First-principles data

r2SCAN+U predicts that manganese tantalate (P42/mnm) has a mean atomic volume of 11.8 Å³ per atom. Measurements on MnTa2O6 (Pbcn) find a volume of 11.71 Å³/atom (diffraction).
r²SCAN predicts that PtAu3 (R-3m) has a mean atomic volume of 16.9 Å³ per atom.
r2SCAN+rVV10 gives C12H19BO3 (P-1) a mean atomic volume of 8.2 Å³ per atom.
r²SCAN predicts that Zr2Co2Ir2ZnAl (P-4m2) has a mean atomic volume of 15.0 Å³ per atom.
r²SCAN gives WNi3Rh4 (Pmma) a mean atomic volume of 12.9 Å³ per atom.
r²SCAN gives titanium(IV) pyrophosphate (P21) a mean atomic volume of 13.1 Å³ per atom.
r²SCAN gives BiNb6Te8 (P-3) a mean atomic volume of 24.5 Å³ per atom.
r²SCAN predicts that Pd4CuGaP (P4/mmm) has a mean atomic volume of 14.4 Å³ per atom.
r2SCAN+rVV10 gives Cs2CuBrCl3 (I4mm) a mean atomic volume of 30.5 Å³ per atom.
r²SCAN gives MnPd8In2 (C2/m) a mean atomic volume of 15.8 Å³ per atom.
r2SCAN+rVV10 gives K4TiS4 (P42/nmc) a mean atomic volume of 29.1 Å³ per atom.
r2SCAN+rVV10 predicts that C5H7N3O2 (P21/c) has a mean atomic volume of 9.0 Å³ per atom. Experiment gives it a volume of 10.00 Å³/atom (290 K, diffraction).
r²SCAN gives La3Pd3Ga (C2/m) a mean atomic volume of 24.4 Å³ per atom.
r2SCAN+rVV10 predicts that KZnPuS3 (Cmcm) has a mean atomic volume of 25.0 Å³ per atom.
r²SCAN predicts that LaIr2PdAl4 (R-3m) has a mean atomic volume of 17.7 Å³ per atom.
r²SCAN gives Ta2RhIrSn2 (Pm) a mean atomic volume of 19.6 Å³ per atom.